Simulation summary

formula	symmetry	case	functional	remark	result	observed
InAuMg2S4	I-42m	-	r2SCAN+D3(BJ)	-	me* 0.20 m0	-
Ga2Al4AsBi5	P3m1	on the lattice of Ga2Al4AsSb5	r2SCAN	-	mean distance to the closest neighbouring atom 2.609 angstrom; average Bi-site bond length (4 nearest neighbors) 2.660 angstrom	-
P3Cl14Br	I4/m	-	PBEsol	-	me* 0.55 m0	-
SnHf2GeO8	I-4m2	+0.75% shear, axes [110] and [001]	HSE06+BSE	-	589 nm refractive index with excitonic contributions included 2.131	-
Mo2VZrN4	P3m1	-	optPBE-vdW	-	cell volume per atom 10.4 Å^3/atom	-
HgZn3S3Se	Amm2	-	HSE06	-	cell volume per atom 22.2 Å^3/atom	-
NaS	Cmce	+0.75% shear, axes [100] and [010]	HSE06	-	calculated minimum direct band gap 3.084 eV; hole conductivity effective mass (directional harmonic mean) 1.468 m0; E_strain 0.021 meV per atom; stress in shear 0.085 GPa	-
AlY3La4O12	P-1	+2.4% (100) biaxial strain, out-of-plane dimension fixed	r2SCAN	-	mean distance to the closest neighbouring atom 2.191 angstrom; minimum first-shell coordination distance d_min of Al 1.968 angstrom; distance from aluminum to the furthest atom in its first coordination sphere 2.085 angstrom	-
InPd3	Fm-3m	-	AM05	-	electronic DOS in a window of about ±0.2 eV centered on the Fermi energy 0.411 states/eV per atom; Fermi velocity averaged over the Fermi surface 6.516 10⁵ m/s	-
AuF3	C2/m	cell parameters taken from CuF3	r2SCAN+D3(BJ)	-	mean distance to the closest neighbouring atom 1.969 angstrom; average Au-site bond length (6 nearest neighbors) 2.133 angstrom	-
stibivanite (Sb2VO5)	C2/c	NM calculation	PBEsol	-	cell volume per atom 14.3 Å^3/atom	Sb2VO5 (C2/c): volume = 14.76 Å³/atom (diffraction)
AlSrGeH	P3m1	-	SevenNet-0 (machine-learned potential)	without LO-TO splitting	highest phonon wavenumber at q = 0 (without LO–TO splitting) 1001 1/cm	highest zone-centre phonon = 1250 cm⁻¹ (powder, infrared and inelastic neutron scattering)
In5Ti3	Cmmm	-	r2SCAN+SOC	-	cell volume per atom 19.9 Å^3/atom	-
Cd2Ag3LiGe2S4Se4	C2	-	PBEsol	-	cell volume per atom 23.5 Å^3/atom	-
LiNbF6	R-3	-	vdW-DF-cx	doubtful: it relaxed to a cell whose proportions differ from the given one's by over 8%	cell volume per atom 13.1 Å^3/atom	-
weberite-type NbGd3O7	C2221	-	r2SCANh	-	net spin moment 1.91 Bohr magnetons per atom	-
InCdLa	P63mc	-	WC	-	electronic DOS in a window of about ±0.2 eV centered on the Fermi energy 0.178 states/eV per atom	-
Mn3N2	I4/mmm	uniaxial strain ε = +3% along [001]	rMS-RPBEl	not the ground state	net spin moment 1.49 Bohr magnetons per atom	-
MoPd7	P-6m2	-	r2SCAN	-	theoretical density 11.73 g cm⁻³; mean distance to the closest neighbouring atom 2.735 angstrom; lattice parameter a 5.536 angstrom; c-axis length 4.486 angstrom; average Pd-site bond length (12 nearest neighbors) 2.762 angstrom	-
Ir4Ti3	I4/mmm	-	PBEsol	-	formation energy per atom -0.46 eV/atom	-
YCo5	P6/mmm	+1% uniaxial strain along [11-20]	AM05	-	calculated energy band gap 0.00 eV	-
CaAl2S4	I422	-1.6% uniaxial strain along [100]	evGW0@r2SCAN	-	calculated minimum direct band gap 5.550 eV	CaAl2S4 (Fddd): optical gap = 4.83 eV (at 13 K, by optical absorption, on a single crystal)
SrHOBr	P63mc	cell parameters taken from SrHOCl	HSE06	-	me* 0.35 m0	-
CAl4I6O	R3m	-	rVV10	-	hole conductivity effective mass (directional harmonic mean) 0.843 m0	-
C20H14S2	P21/c	at 1 gigapascals	HSE06+D3	-	calculated minimum direct band gap 1.716 eV	-
Al3Ga3InAs7	R3m	biaxially strained by -0.75% in the (0001) plane	HSE06	-	calculated energy band gap 1.23 eV	-
In4N3P	Cc	-	PET-MAD-S 1.6 (machine-learned potential)	-	formation energy per atom -0.07 eV/atom	-
Hf6SnBi2	P-6	-	r2SCAN	-	electronic DOS in a window of about ±0.4 eV centered on the Fermi energy 0.584 states/eV per atom; ΔE relative to the P-62m ordered structure (50% unlike pairs) 33.20 meV per atom	-
MgSc2Ir	P4/mmm	+1% biaxial strain in the (110) plane	HSE06	-	calculated energy band gap 0.00 eV	-
Nb3P2	P4/mbm	cell parameters taken from Nb3B2	OFR2	-	electronic DOS in a window of about ±0.2 eV centered on the Fermi energy 0.527 states/eV per atom	-
Pt5Co2Sn	I4/mmm	-	WC	-	electronic DOS in a window of about ±0.2 eV centered on the Fermi energy 0.911 states/eV per atom; spin polarisation near the Fermi level -48.04 %; maximum site-projected spin moment 1.895 μ_B	-
Mo2CrRuN4	P-3m1	-	r2SCAN	-	electronic DOS in a window of about ±0.2 eV centered on the Fermi energy 0.722 states/eV per atom	-